Calculated properties

CrO (Cccm, orthorhombic) / r²SCAN+U+rVV10 / volume: 11.6 Å^3/atom
Rb2CrF6 (P-3m1) / DFT (PBE) / volume: 17.0 Å^3/atom; vs expt.: Rb2CrF6 (Fm-3m): volume = 17.20 Å³/atom (diffraction)
ScMg5Cu3 (C222) / r2SCAN meta-GGA / volume: 18.1 Å^3/atom
Cs₂In₃I₁₁ (C2, monoclinic) / DFT (PBE) / volume: 112.4 Å^3/atom